Bi3InTe6 in R3m by HSE06 with spin-orbit coupling -> calculated Eg 0.0 eV
Sr16V12O39 in P1 by HSE06 -> calculated Eg 0.4 eV
Zr7W(P2O7)8 in P-1 by PBE0 -> calculated Eg 2.8 eV
CaBi2Nb2O9 in Cmc21 by HSE06 -> calculated Eg 4.1 eV; vs measured: band gap 3.46 eV (powder, UV-visible absorption edge)
Cu2SeBr in I-42d by HSE06+D3 -> calculated Eg 0.0 eV
BaNbO2N in P4/mmm by HSE06 -> calculated Eg 1.0 eV; vs measured: BaNbO2N (perovskite, Pm-3m): band gap 1.7 eV
wurtzite-stannite copper cadmium tin sulfide by HSE06 -> calculated Eg 1.1 eV; vs measured: Cu2CdSnS4 (tetragonal, I-42m): band gap 1.4 eV
Rb4SCl2 in I41/amd by DD-r2SCANH with spin-orbit coupling -> calculated Eg 4.7 eV
Ag2HgSnTe2S2 in C2 by HSE06 -> calculated Eg 0.7 eV
BaPb4Zr2Ti3O15 in Pm by HSE06 -> calculated Eg 3.6 eV
CsAu2Bi2 in P21/m by HSE06 with spin-orbit coupling -> calculated Eg 0.0 eV
Na2UTiO6 in R3 by HSEsol -> calculated Eg 4.2 eV
AgAlSnSe4 in I-4 by r2SCAN+rVV10 -> calculated Eg 1.6 eV; vs measured: AgAlSnSe4 (tetragonal): band gap 1.85 eV
LiBiGe3Te5 in R3m by HSE06 -> calculated Eg 1.1 eV
rock-salt hafnium carbide by r2SCAN -> calculated Eg 0.0 eV
CaVSiO5 in P21/c by r2SCANh -> calculated Eg 2.0 eV